ordered Cd0.75Hg0.25Se0.5Te0.5 (space group P3m1)
functional: PET-MAD-S 1.6 (machine-learned potential)
C44: 10.55 GPa
VRH Poisson's ratio: 0.362
polycrystalline longitudinal sound velocity: 3.085 km s⁻¹
vt (polycrystal): 1.434 km s⁻¹
elastic-constant Debye temperature TD: 151.2 K

ordered K0.5Na0.5LiTe (space group Pccm), 2/2 superlattice
functional: LDA
conduction-band effective mass: 0.22 m_e

Al4 Cu2 Ni1 Rh1 (space group Pmm2)
functional: r2SCAN
calculated Eg: 0.0 eV

ordered MoSTe0.5Se0.5 (space group R3m), 1/1 superlattice
functional: PBE+D3(BJ)
mass density: 6.607 g/cm³
average nearest-neighbor distance ⟨dNN⟩: 2.481 Å
unit-cell parameter a: 3.271 Å
c-axis lattice parameter: 37.65 Å
average nearest-neighbor distance around Se (CN = 3): 2.535 Å
average nearest-neighbor distance around Te (CN = 3): 2.704 Å

ordered Ba0.5Ca0.5Al2PbSi (space group P3m1), 2/2 superlattice
functional: PBE+D3(BJ)
DOS within ~0.4 eV of EF: 0.276 states/eV per atom

tetragonal WSi2 (space group I4/mmm)
functional: SevenNet-0 (machine-learned potential)
average volume per atom: 14 Å³ per atom
lab value: volume = 13.48 Å³/atom (diffraction)

Au1 Bi8 Pd1 (space group C222)
functional: PBE
remark: doubtful: it includes the strain energy of another functional's geometry
E_form: 0.0 eV per atom

GaSe, sheet, two layers, parallel, Se over Se
functional: LAK
calculated Eg: 2.4 eV

Bi2 Fe1 O6 Ru1 (space group R3), 1/1 superlattice
functional: PBE+U
magnetic moment per atom: 0.6 μ_B/atom

CuAu-ordered AgInS2
functional: LDA
average volume per atom: 23 Å³ per atom
lab value: AgInS2 (R-3m): volume = 19.76 Å³/atom (diffraction)

Pb1 Sb2 Te4, two-dimensional structure
functional: HSEsol
calculated Eg^dir: 1.252 eV

Ag1 Au1 Ba2 Bi2 (space group P-3m1), 2/2 superlattice
functional: optB88-vdW
E_form: -0.8 eV per atom